Simulation summary

Formula	Space group	System	Method	Remark	Result	experimental value
Li$_{2}$GeMoN$_{4}$	I$\bar{4}$	+2% biaxial strain in the (001) plane, other dimensions held	GLLB-SC	-	theoretical E$_{g}$^dir 3.030 eV	-
Cs4SiGeS6	Cm	at 8 GPa	PBEsol	-	theoretical E$_{g}$^dir 2.553 eV	-
Mg$_{2}$GeSiSb$_{4}$	I$\bar{4}$	-	HSE06	-	theoretical E$_{g}$^dir 1.256 eV	-
lithium aluminum fluoride (Li$_{2}$AlF$_{5}$)	P4/mmm	-	r2SCAN	-	theoretical E$_{g}$^dir 7.019 eV	-
PbGeSeTe	R3m	on the lattice of PbSnSeTe	revPBE0	-	theoretical E$_{g}$^dir 1.660 eV	-
Cs2K2CdP2	R-3m	-	DD-r2SCANH	-	theoretical E$_{g}$^dir 2.084 eV	-
CsCaSCl	R3m	-	LDA	-	theoretical E$_{g}$^dir 3.077 eV	-
cotunnite-type PbBr$_{2}$	-	at 4 GPa	DD-r2SCANH	-	theoretical E$_{g}$^dir 4.540 eV	PbBr2 (Pnma) at ambient pressure: optical gap = 3.93 eV (8 K, two-photon excitation spectroscopy)
GaHg$_{2}$CuTe$_{3}$S	Cm	+3.6% biaxial strain in the (001) plane	r2SCAN	doubtful: the gap is so narrow that the bands may be crossed or inverted	theoretical E$_{g}$^dir 0.083 eV	-
NaLiO2	P63/mmc	-	PBEsol	-	theoretical E$_{g}$^dir 1.634 eV	-
θ-Al$_{2}$O$_{3}$	C2/m	-1.5% uniaxial strain along [010]	r2SCAN	-	theoretical E$_{g}$^dir 5.958 eV	unstrained Al2O3 (α, R-3c): band gap = 8.7 eV (single crystal)
I$_{2}$Br	C2	+2% uniaxial strain along [010]	r2SCAN+D3(BJ)	-	theoretical E$_{g}$^dir 1.720 eV	-
SiTe$_{2}$	I$\bar{4}$2d	+1.6% uniaxial strain along [001]	HSE06	-	theoretical E$_{g}$^dir 2.228 eV	-
AlSiTe	R$\bar{3}$m	-	r2SCANh	-	theoretical E$_{g}$^dir 2.057 eV	-
orthorhombic tridymite (SiO$_{2}$)	C222$_{1}$	-3% uniaxial strain along [001], other dimensions held	LDA	-	theoretical E$_{g}$^dir 5.531 eV	unstrained SiO2 (P42/mnm): optical gap = 8.75 eV (single crystal, 290 K, optical absorption threshold)
KLiCdSe2	P3m1	on the lattice of KLiCdS2	HSEsol	-	theoretical E$_{g}$^dir 2.272 eV	-
barium palladium oxide (BaPdO$_{3}$)	P6$_{3}$22	on the lattice of CaPdO3	r2SCAN	-	theoretical E$_{g}$^dir 2.158 eV	-
Ba2BiI	R-3m	-	HSE06	-	theoretical E$_{g}$^dir 1.572 eV; hole effective mass (harmonic mean over directions) 0.556 m_0	-
Al$_{2}$Mg$_{2}$S$_{3}$Te$_{2}$	P$\bar{3}$m1	-0.8% biaxial strain in the (0001) plane	HSE06+D3	-	theoretical E$_{g}$^dir 3.742 eV; energy difference ΔE with respect to the unstrained lattice 1.186 meV/atom; mean biaxial stress (tension positive) -0.969 GPa	-
indium gallium aluminum phosphide (In$_{2}$GaAlP$_{4}$)	Cm	-3.6% biaxial strain in the (100) plane, other dimensions held	evGW0@PBEsol	-	theoretical E$_{g}$^dir 1.885 eV	-
Mg5SSe4	Immm	-	HSE06	-	theoretical E$_{g}$^dir 2.696 eV	-
Hg$_{2}$Cd$_{2}$Mg$_{2}$TeS$_{5}$	C2	-	PBEsol	-	theoretical E$_{g}$^dir 0.697 eV	-
silver aluminum selenide (AgAlSe$_{2}$)	P3m1	-	GW (G₀W₀@HSE06)	-	theoretical E$_{g}$^dir 2.345 eV	AgAlSe2 (I-42d): band gap = 2.55 eV
CsBrF$_{6}$	R$\bar{3}$m	+2.25% biaxial strain in the (11-20) plane, other dimensions held	r2SCAN	-	theoretical E$_{g}$^dir 4.257 eV	-